When Al5As4Sb in I-4 is calculated with PBEsol+D3(BJ), the calculated Eg (direct) is 1.712 eV.
We ran TM on MgZn6S7 in R3m, rhombohedral and found that its calculated Eg (direct) is 2.319 eV.
We ran QSGW on GaSiO3 in P-31m, trigonal and found that its calculated Eg (direct) is 7.514 eV.
When C8H6S2 in P21/c, monoclinic (uniaxially strained by +0.75% along [001]) is calculated with HSE06+D3, the calculated Eg (direct) is 3.590 eV, the hole eff. mass (directional harmonic avg.) is 4.979 m0, the E(ε) − E(0) is 0.032 meV/atom and the stress along the uniaxial loading direction (positive for tension) is -0.010 GPa.
Experimentally, unstrained ZnSiP2 (chalcopyrite, I-42d) has a smallest direct gap of 2.96 eV (298 K, at Gamma). We ran revPBE0 on chalcopyrite ZnSiP2 in I-42d, tetragonal (biaxially strained by -0.8% in the (110) plane) and found that its calculated Eg (direct) is 2.632 eV.
When K2SnI6 in P4/mnc is calculated with r²SCAN+D3(BJ), the calculated Eg (direct) is 0.927 eV.
In experiments on GaP (P63mc), the band gap is 2.19 eV (nanostructure, film, 10 K, photoluminescence excitation). In experiments on GaP (zincblende, F-43m) at ambient pressure, the hole mass is 0.5 m_e (300 K). When wurtzite GaP in P63mc, hexagonal (at 4 GPa) is calculated with HSE06, the calculated Eg (direct) is 2.300 eV and the hole eff. mass (directional harmonic avg.) is 0.295 m0.
When CS2 in P42/mnm, tetragonal (at 4 GPa) is calculated with HSE06+D3, the calculated Eg (direct) is 3.248 eV, the C11 is 26.18 GPa, the C12 is 26.52 GPa, the C13 is 17.43 GPa, the C33 is 31.06 GPa and the C44 is 7.56 GPa.
When TiSi2O6 in C2, monoclinic is calculated with GW (G₀W₀@PBE), the calculated Eg (direct) is 7.351 eV.
We ran LDA on AgP3O8 in C2/m, monoclinic (remark: doubtful: it relaxed to a cell whose proportions differ from the given one's by over 8%) and found that its calculated Eg (direct) is 2.957 eV.
We ran r2SCAN on KMg4PAs2 in P4/mmm, tetragonal and found that its calculated Eg (direct) is 1.736 eV.
When C6H5NO3 in P21/m, monoclinic is calculated with HSE06+D3, the calculated Eg (direct) is 4.050 eV and the hole eff. mass (directional harmonic avg.) is 2.510 m0.